Simulation summary

When the (010) surface of ZrPdGe (P21/m) (7.9 Å film) is calculated with DFT (PBEsol), the work function φ is 4.32 eV. We ran PBEsol+DMFT on Ti$_2$CrTa$_3$C$_6$ (C2/m) and found that its largest lasting magnetic moment of any d shell in the paramagnetic regime is 1.143 μB and its largest unscreened (instantaneous) d-shell local moment is 2.164 μB. When Zr substituting for Ag in AgBC4N4 (P-43m) (1 in 4) is calculated with HSE06 hybrid DFT (remark: doubtful: the run may have ended in a false, metastable or unconverged electronic or spin state), the calculated HOMO-LUMO gap is 0.354 eV. When Co incorporated on the Zr sublattice (CoZr) in Zr$_3$O (R-3c) (1 of 24 replaced) is calculated with HSE06 hybrid DFT, the density of states N(E) averaged over approximately E$_F$ ± 0.4 eV is 0.406 states/eV per atom, the spin polarization around the Fermi energy is 4.70 %, the net spin magnetisation per cell is 1.438 μB and the maximum local spin moment is 1.944 μB. When TiPdIn (P-62m) is calculated with r²SCAN+SOC, the density of states N(E) averaged over approximately E$_F$ ± 0.4 eV is 0.710 states/eV per atom. We ran SG4 on neutral antisite Au on the Y sublattice (AuY) in Y$_2$AuIn$_8$ (Cmmm) (33-site supercell) and found that its density of states N(E) averaged over approximately E$_F$ ± 0.4 eV is 0.395 states/eV per atom. We ran r²SCAN+D3(BJ)-ATM+SOC on a (111)-oriented surface of Y$_6$In$_2$C (Fm-3m) (5.6 Å thick film) and found that its calculated bandgap is 0.00 eV. We ran HSE06 hybrid DFT on ZnCr$_2$Se$_4$ (Fd-3m) and found that its maximum local spin moment is 3.111 μB. Measurements on it find an ordered moment of 3.04 μB (for Cr, at 1.5 K, by neutron diffraction, on a powder). We ran HSE12s on a (010)-oriented surface of Au$_6$Ag$_5$Ge (C2/m) (4.3 Å thick film) (remark: doubtful: it includes the strain energy of another functional's geometry) and found that its surface formation energy is 0.93 J m-2. We ran TM on NbV2S6 (P-31m) (remark: doubtful: it includes the strain energy of another functional's geometry) and found that its mixing energy relative to VS$_2$ and NbS$_2$ in the P-3m1 structure is 13.28 meV per atom. When a neutral B interstitial defect (B$_{i}$) in Ti$_5$Nb$_3$C$_4$ (Cm) (24-atom supercell, elemental reference states) is calculated with MS-PBEl (remark: doubtful: it includes the strain energy of another functional's geometry), the energy of formation is -1.01 eV. We ran DFT (PBEsol) on neutral antisite Si on the Pd sublattice (SiPd) in CaPd$_2$SiP (I4mm) (25-site supercell) and found that its density of states N(E) averaged over approximately E$_F$ ± 0.4 eV is 0.361 states/eV per atom. When a (100)-oriented surface of KLi$_2$F$_3$ (I4/mmm) (3.8 Å thick film) is calculated with PET-MAD-S 1.6 (machine-learned potential), the surface formation energy is 0.52 J m-2. When Mg incorporated on the Ag sublattice (MgAg) (4-fold site) in Ba$_2$Ag$_3$GaAl$_4$ (P-4m2) (with 8.33% magnesium) is calculated with PBEsol+SOC, the density of states N(E) averaged over approximately E$_F$ ± 0.4 eV is 0.566 states/eV per atom. We ran r²SCAN+SOC on a (110)-oriented surface of Pt$_8$Sb (I4/mmm) (11.9 Å thick film) and found that its work function φ is 5.53 eV. We ran r²SCAN+D3(BJ) on a sheet of BiNO4 (Aem2) (1 layer) and found that its CBM depth below vacuum is 5.12 eV. When the (001) surface of monoclinic GeO2 (P21/c) (7.0 Å film) is calculated with HSE06 hybrid DFT, the surface formation energy is 1.19 J m-2. We ran HSE06 hybrid DFT on Ba incorporated on the Sr sublattice (BaSr) in Sr$_2$Au$_3$Zn$_4$Sn (P-4m2) (with 12.5% barium) and found that its density of states N(E) averaged over approximately E$_F$ ± 0.4 eV is 0.384 states/eV per atom. We ran r2SCAN meta-GGA on Cl incorporated on the Se sublattice (ClSe) (site 2 of 6) in a sheet of ScBi$_2$SbSe$_6$ (1 of 24 replaced) and found that its unit cell dimension a is 4.043 Å, its lattice parameter b is 7.140 Å, its z$_{max}$ − z$_{min}$ of the atomic positions is 6.891 Å, its average of the 6 shortest interatomic distances from the doping site is 3.122 Å and its ΔA$_{atom}$/A$_{atom}$ is 0.688 %. We ran DFT (PBEsol) on Mn substituting for Li in LiNbO2 (P63/mmc) (1 in 8) and found that its net spin magnetisation per cell is 4 μB and its maximum local spin moment is 3.870 μB. We ran DFT (PBEsol) on ordered Li$_{0.5}$Na$_{0.5}$PbBr$_3$ (R3) and found that its hole conductivity effective mass (directional harmonic mean) is 1.198 m_0. We ran HSE06 hybrid DFT on Ba$_2$NiN$_2$ (I4/mmm) and found that its maximum local spin moment is 1.269 μB. When a (100) slab of PdBaGeSi2 (I4mm) (d_slab = 8.8 Å) is calculated with r2SCAN meta-GGA (remark: doubtful), the density of states N(E) averaged over approximately E$_F$ ± 0.2 eV is 0.366 states/eV per atom. When AgCuSn (I4/mmm) is calculated with DFT (PBEsol), the enthalpy of formation is 0.01 eV atom⁻¹. We ran DFT (PBEsol) on Al substituting for Co in CoAuSn6 (R-3) (1 in 4) (remark: doubtful) and found that its energy of substitution is 0.63 eV. When a neutral Cu interstitial in NaSrCuF6 (P312) (27-atom cell) is calculated with HSE06 hybrid DFT, the calculated HOMO-LUMO gap is 0.000 eV, the net spin magnetisation per cell is 5 μB and the maximum local spin moment is 1.037 μB. When a (11-20)-oriented surface of IrCu$_3$ (R-3m) (3.9 Å thick film) is calculated with HSE06 hybrid DFT, the work function φ is 4.41 eV. We ran HSE06 hybrid DFT on Mn incorporated on the Mg sublattice (MnMg) (10-fold site) in Mg$_4$AuSn (R-3m) (1 of 16 replaced) and found that its energy of substitution is 0.47 eV. We ran HSEsol on a (110)-oriented surface of Pt$_2$Ni$_3$ (I4/mmm) (3.8 Å thick film) and found that its calculated bandgap is 0.00 eV. We ran HSE06 hybrid DFT on the (100) surface of HfTi2N2 (Immm) (7.7 Å film) (remark: doubtful: it includes the strain energy of another functional's geometry) and found that its surface formation energy is 3.03 J m-2. When a (100)-oriented surface of Sc$_2$Te$_3$ (Fddd) (8.1 Å thick film) is calculated with r2SCAN meta-GGA, the valence band maximum below the vacuum level is 5.17 eV. We ran DFT (PBEsol) on TiNb$_2$Ru$_3$ (P4/mmm) and found that its enthalpy of formation is -0.37 eV atom⁻¹.